DFT results

Task: estimate the DFT-PBE result for hexagonal Ge₃Sn₃P₂N₆ (space group P-6).
Answer: density ρ 4.736 g/cc, mean nearest-neighbour distance 1.992 Å, unit cell dimension a 9.396 Å, c-axis lattice parameter 3.302 Å, avg. distance from N to its 3 NNs 1.976 Å and avg. distance from P to its 3 NNs 2.426 Å

Q: What does WC give for a (001) film of NbC (about 11 Å thick, with Ti for the outermost Nb)?
A: The DOS within ~0.2 eV of EF is 0.424 states/eV per atom.

Q: What does DFT-PBEsol give for PtPdGeSi (space group Pmn21)?
A: The unit cell dimension a is 3.563 Å, the b-axis lattice constant is 5.700 Å, the c-axis lattice parameter is 6.047 Å, the density ρ is 10.88 g/cc, the mean nearest-neighbour distance is 2.448 Å and the smallest interatomic separation is 2.417 Å.

Task: estimate the DFT-PBE result for cubic Cs₄I₃Br (space group Im-3m).
Answer: harmonic average of the effective mass of holes over crystal directions 0.996 mₑ, shear modulus (VRH average) 5.70 GPa, E_VRH 14.44 GPa, highest Γ-point phonon frequency of the simulation cell 63.45 1/cm, enthalpy of mixing ΔH_mix from the Pm-3m end members CsBr and CsI 8.750 meV per atom and Poisson's ratio (Voigt–Reuss–Hill average) 0.267

Task: estimate the DFT-r2SCAN result for the (100) surface of CoCuAl (space group I4mm) (4.3 Å film).
Answer: work function Φ 4.13 eV

Q: What does DFT-PBEsol give for a neutral Ga interstitial in Al3GaAs4 (space group P-43m) (32-atom cell) (remark: doubtful)?
A: The calculated largest Eg near the Fermi energy is 0.722 eV.
In experiments on undoped Ga0.25Al0.75As (alloy, F-43m), the band gap is 2.0 eV (300 K, indirect, Schottky barrier photoresponse).

Task: estimate the DFT-PBE result for a (010) film of BaSrMg2 (about 8 Å thick (on the ordered crystal's own axes), with Rb for the outermost Ba).
Answer: mean nearest-neighbour distance 3.323 Å, thickness excluding van der Waals radii 7.794 Å and distance from a substituent to the closest unsubstituted atom of the slab 4.019 Å

Task: estimate the DFT-PBEsol result for NaAgCo2O4 (space group C2/m) (remark: without LO-TO splitting).
Answer: highest optical phonon frequency at Γ 543 1/cm

Task: estimate the DFT-PBE result for hexagonal AgAl intermetallic (space group P-6m2).
Answer: cell volume per atom 16.9 Å3/atom
Experimentally, AgAl (R-3m) has a volume of 17.18 Å³/atom (diffraction).

Task: estimate the DFT-PBE result for a (11-20) slab of trigonal Ru₂Ni intermetallic (space group P-3m1) (film thickness 6.6 Å) (remark: doubtful: it includes the strain energy of another functional's geometry).
Answer: surface energy 2.47 J/m2

Q: What does DFT-r2SCAN give for the (100) surface of NbNiAl2 (space group I-4m2) (7.5 Å film) (remark: doubtful: it includes the strain energy of another functional's geometry)?
A: The surface energy is 1.92 J/m2.

Q: What does DFT-PBE give for Pd2GeSi (space group Pmc21)?
A: The min. optical phonon freq. at Γ (imag. as negative) is 84.51 1/cm.

Q: What does PBE+D3(BJ) give for a sheet of orthorhombic tantalum molybdenum selenide TaMoSe₄ (space group Pmmn) (1 monolayer)?
A: The mean nearest-neighbour distance is 2.560 Å, the thickness excluding van der Waals radii is 3.366 Å, the unit cell dimension a is 3.366 Å and the b-axis lattice constant is 5.835 Å.

Q: What does DFT (LDA) give for a monoclinic lithium hafnium oxide Li₂HfO₃(100) slab (space group C2/m) (film thickness 9.3 Å)?
A: The surface energy is 0.72 J/m2.

Q: What does DFT-r2SCAN give for a marcasite-type CrSb₂(010) slab (film thickness 13.8 Å) (remark: not the ground state; doubtful: it includes the strain energy of another functional's geometry)?
A: The surface energy is 0.81 J/m2.

Q: What does DFT-PBEsol give for a cubic HfOS(001) slab (space group P2₁3) (film thickness 8.4 Å)?
A: The electron affinity χ is 2.92 eV.

Q: What does RPBE+D3 give for a zincblende AlSb(110) slab (film thickness 17.4 Å)?
A: The electron affinity χ is 4.08 eV.
Experiment gives it an electron affinity of 3.65 eV (single crystal, (110) face, photoelectric threshold minus gap).

Q: What does HSE06@PBE give for a tetragonal Ga₃P₂As(100) slab (space group I-4m2) (film thickness 5.8 Å)?
A: The calculated minimum direct band gap is 1.389 eV.

Q: What does DFT-PBEsol give for a (100) film of titanium oxide TiO₂ (~12 Å thick)?
A: The E_vac − E_VBM is 6.08 eV.

Task: estimate the DFT (LDA) result for a sheet of rhombohedral Ga₂SeS (space group R3m) (2-layer-thick film).
Answer: calculated bandgap 1.50 eV

Q: What does DFT (LDA) give for the neutral zirconium vacancy in hexagonal zirconium chloride ZrCl₃ (space group P6₃/mcm) (simulation box of 24 atoms) (remark: doubtful: the average over energy may be far from the value at the Fermi level itself, and can even change the other way)?
A: The DOS within ~0.4 eV of EF is 0.015 states/eV per atom.

Q: What does DFT-r2SCAN give for carbon replacing nitrogen (site 3 of 4) in monoclinic yttrium scandium aluminum nitride Y₆ScAlN₈ (space group C2/m) (12.5% C doping)?
A: The M_tot per cell is 1 μB and the maximum local spin moment is 0.317 μB.

Task: estimate the DFT-PBE result for tetragonal Ga₂AlAs₂Sb (space group I-4m2).
Answer: unit cell dimension a 4.185 Å, c-axis lattice parameter 17.63 Å, density ρ 4.712 g/cc, mean nearest-neighbour distance 2.536 Å and smallest interatomic separation 2.507 Å

Q: What does DFT-PBE give for the (001) surface of C54 TiSi2 (space group Fddd) (10.7 Å film)?
A: The surface energy is 1.90 J/m2.

Q: What does DFT (LDA) give for tetragonal magnesium tin oxide MgSn₃O₄ (space group I4mm) (remark: doubtful)?
A: The harmonic average of the effective mass of holes over crystal directions is 1.283 mₑ.

Q: What does r²SCAN+D3(BJ)-ATM+SOC give for monoclinic sodium lithium niobium bromide NaLiNb₂Br₁₂ (space group Pc) (remark: doubtful)?
A: The me* is 2.23 mₑ.

Task: estimate the DFT-PBE result for rhombohedral aluminum indium oxide AlInO₃ (space group R3c).
Answer: calculated largest Eg near the Fermi energy 2.550 eV and calculated energy of the lowest unoccupied state relative to the highest occupied state 2.550 eV

Q: What does DFT-PBEsol give for rhombohedral HgGeSb₂ (space group R3m)?
A: The DOS within ~0.2 eV of EF is 0.321 states/eV per atom and the mean Fermi speed is 4.969 10⁵ m/s.

Task: estimate the PET-OMat-S (machine-learned potential) result for orthorhombic TaNbAsP (space group Imm2) (remark: without LO-TO splitting).
Answer: highest optical phonon frequency at Γ 368 1/cm

Task: estimate the PBEsol+D3 result for the (11-20) surface of In2PAs (space group R3m) (6.3 Å film).
Answer: E_vac − E_VBM 5.06 eV

Task: estimate the revPBE result for an orthorhombic yttrium thallium germanide YTlGe(010) slab (space group Cmcm) (film thickness 20.7 Å) (remark: doubtful).
Answer: DOS within ~0.2 eV of EF 0.497 states/eV per atom

Task: estimate the DFT-PBEsol result for cubic TiCo intermetallic (space group Pm-3m).
Answer: DOS within ~0.4 eV of EF 1.060 states/eV per atom, spin polarization ratio near the Fermi energy 15.09 % and maximum local spin moment 0.709 μB